{"compound": "KYF4", "space_group": "R-3m", "method": "WC", "conduction-band effective mass [m₀]": 0.56}
{"compound": "IrCo3Si4", "space_group": "R3", "system": "+3% shear strain between [0001] and [1-100]", "method": "PBEsol", "calculated energy gap [eV]": 0.00}
{"compound": "tetragonal BaTiO3", "space_group": "P4mm", "system": "-1% uniaxial strain along [100]", "method": "HSE06", "calculated energy gap [eV]": 3.29, "experimental value": "unstrained BaTiO3 (P4mm): band gap 3.4 eV (bulk)"}
{"compound": "SrPbZr2O6", "space_group": "I4mm", "method": "PBE", "remark": "doubtful", "directionally averaged hole effective mass (harmonic mean) [m₀]": 1.642}
{"compound": "ordered Ge0.5Si2.5N4", "space_group": "Pm", "system": "+4.5% shear deformation between [010] and [001]", "method": "PBEsol", "calculated lowest direct band-gap energy E_dir [eV]": 4.146}
{"compound": "BiTe", "space_group": "Fm-3m", "method": "WC", "mean density of states in a window of roughly ±0.2 eV centred on EF [states/eV per atom]": 0.774, "mean magnitude of the group velocity on the Fermi surface [10⁵ m/s]": 12.22}
{"compound": "CsCl-type RbBr", "space_group": "Pm-3m", "method": "PET-MAD-S 1.6 (machine-learned potential)", "average volume per atom [Å^3/atom]": 35.5, "experimental value": "RbBr (Fm-3m): volume 40.65 Å³/atom (diffraction)"}
{"compound": "HfSi2O6", "space_group": "C222", "system": "P = 4 GPa", "method": "HSE06@PBE", "calculated energy gap [eV]": 6.74}